DFT results

Zn₂CdAl₃Bi₃Te₃ (Cm, no. 8); HSE06; volume: 31.5 Å³/atom
VTiTaC₃ (C2, no. 5); PBEsol (remark: doubtful: it relaxed to a cell whose proportions differ from the given one's by over 8%); density of states within about 0.4 eV of the Fermi level: 0.392 states/eV per atom
Cu₄SnBi (F4̄3m, no. 216); HISS; bulk modulus: 90 GPa
SrRuTeO₆ (P312, no. 149), -2.4% uniaxial strain along [0001], other dimensions held; PBEsol; computed band gap: 0.00 eV
RbHS (Cmcm, no. 63); HSE06; computed smallest direct gap: 4.194 eV
MnRu₂Bi (Fm3̄m, no. 225); PBEsol; density of states within about 0.2 eV of the Fermi level: 0.741 states/eV per atom; mean Fermi velocity: 2.729 10⁵ m/s; spin polarisation near the Fermi level: 92.71 %; shear modulus (Hill average): 78.81 GPa; Young's modulus (Hill average): 208.6 GPa; elastic constant C11: 277.2 GPa
WGe2 (I4/mmm), +1% uniaxial strain along [110]; PET-MAD-S 1.6 (machine-learned potential); lowest optical phonon at the zone centre (negative if imaginary): 157.1 cm⁻¹
Y₂AsO₂ (I4/mmm, no. 139); r2SCAN; bulk modulus: 83 GPa
Mg₂NiAg₃ (R3̄m, no. 166); LDA; volume: 16.6 Å³/atom
zinc-blende CdS, +1.5% shear strain between [110] and [001]; r2SCAN; mean lattice thermal conductivity at 300 K: 14.95 W/(m K); mean lattice thermal conductivity at 300 K with a single isotope of each element: 15.75 W/(m K); vs lab value: unstrained CdS (P63mc): thermal conductivity = 20 W/(m K) (283 K, handbook value)
Mo₄AlPt₃ (Amm2, no. 38); r2SCAN; electron-phonon coupling constant λ: 0.487; electrons' mean free path at 300 K: 3.891 nm
AlGa4P4Sb (R3m); PBEsol (remark: without LO-TO splitting); top optical phonon: 415 cm-1
Ta₂IrPtCu₂Al₂ (P4̄m2, no. 115), on the lattice of Zr2IrPtCu2Al2; r2SCAN; computed band gap: 0.00 eV
Nb₂Ni₃RhAl₆ (I4mm, no. 107), at 20 GPa; r2SCAN (remark: without LO-TO splitting); top optical phonon: 430 cm-1
CsNdS₂ (P6₃/mmc, no. 194), +3% biaxial strain in the (0001) plane; PBEsol; lattice constant a: 4.285 Å; lattice constant c: 15.48 Å; density: 4.606 g/cm³; mean distance to the nearest neighbour: 3.006 Å; shortest distance from S to its first shell of neighbours: 2.843 Å; longest distance from S to its first shell of neighbours: 2.843 Å; vs lab value: unstrained CsNdS2 (P63/mmc): a = 4.205 Å
TiCu2Al (Fm-3m); PBEsol; lowest optical phonon at the zone centre (negative if imaginary): 142.6 cm⁻¹; electron-phonon coupling constant λ: 0.282; electrons' mean free path at 300 K: 7.050 nm